TaMo5 (No. 10), -1% uniaxial strain along [100] | EAM (force field) (remark: without LO-TO splitting) | highest phonon wavenumber at q = 0 (without LO–TO splitting): 271 cm-1
PdNiGa2 (No. 123) | WC | density of states N(E) averaged over approximately EF ± 0.2 eV: 0.446 states/eV per atom | average Fermi velocity: 6.513 10⁵ m/s
Sc4SSe3Te2 (No. 160) | MS-PBEl | hole eff. mass (directional harmonic avg.): 0.476 m_e
Y2ZnPd3 (No. 166) | MS1 | volume per atom: 18.4 Å3/atom
TiAu4 (No. 87), -1.5% uniaxial strain along [100] | r2SCAN | computed band gap: 0.00 eV
YCuSe2 (No. 12) | LDA | wavenumber of the lowest-lying optical phonon at the Brillouin zone centre (negative if imaginary): 73.20 cm-1
MgCd2ZnSTe3 (Amm2) | PET-OMat-S (machine-learned potential) | wavenumber of the lowest-lying optical phonon at the Brillouin zone centre (negative if imaginary): 26.40 cm-1
Hf2Ti2CN3 (No. 47) | PET-MAD-S 1.6 (machine-learned potential) | bulk modulus K: 246 GPa
RbK2NaBr4 (No. 10), +3% biaxial strain in the (001) plane | PBEsol (remark: without LO-TO splitting) | highest phonon wavenumber at q = 0 (without LO–TO splitting): 140 cm-1
HfSe3 (hafnium triselenide) (No. 11), -1.5% uniaxial strain along [010] | r2SCAN+D3(BJ) | longest Hf–neighbour distance in the first coordination sphere: 2.876 Å | average lateral strain: 0.339 %
Cd3ZnTe3S (Pmm2), -2% uniaxial strain along [001] | Stillinger-Weber (force field) (remark: without LO-TO splitting) | highest phonon wavenumber at q = 0 (without LO–TO splitting): 388 cm-1
PdSiSO2 (No. 51), at 4 GPa | MS-B86bl | computed band gap: 0.00 eV
Ba4Cu (No. 221) | r2SCAN (remark: doubtful) | ρ(300 K): 64.9 μΩ-cm
In2BiO2 (No. 69) | LDA | density of states N(E) averaged over approximately EF ± 0.4 eV: 0.309 states/eV per atom
ZrSSe (No. 11), +1.5% biaxial strain in the (100) plane, other dimensions held | PET-OMAD-S+D3(BJ) (machine-learned potential) (remark: without LO-TO splitting) | highest phonon wavenumber at q = 0 (without LO–TO splitting): 316 cm-1
Ru7Pd (No. 229) | PET-OMat-S (machine-learned potential) | wavenumber of the lowest-lying optical phonon at the Brillouin zone centre (negative if imaginary): -240.4 cm-1
HfThF8 (No. 119) | r2SCAN | computed band gap: 7.25 eV
ZnPbF6 (No. 148) | HSE06 | lattice constant c: 14.19 Å | volumetric mass density: 5.308 g/cm³ | mean nearest-neighbour distance: 2.035 Å | minimum first-shell coordination distance d_min of Pb: 2.064 Å | longest Pb–neighbour distance in the first coordination sphere: 2.064 Å; vs experiment: a = 5.21, c = 14.15 Å (diffraction)
CaCu3Si (No. 107) | r2SCAN | computed band gap: 0.00 eV
Mg2SeTe (No. 160), -1.2% biaxial strain in the (0001) plane | PET-OMat-S (machine-learned potential) | volume per atom: 30.2 Å3/atom
BeZnTe2 (No. 8) | WC (remark: doubtful: it includes the strain energy of another functional's geometry) | formation energy: -0.36 eV atom⁻¹
IrPt2Ni (Pmmm) | r2SCAN (remark: doubtful) | volume per atom: 14.1 Å3/atom
Sc2Te (No. 129) | LDA | density of states N(E) averaged over approximately EF ± 0.2 eV: 1.055 states/eV per atom
Ba3Y (No. 187) | vdW-DF3-opt1 (remark: doubtful) | average Fermi velocity: 1.977 10⁵ m/s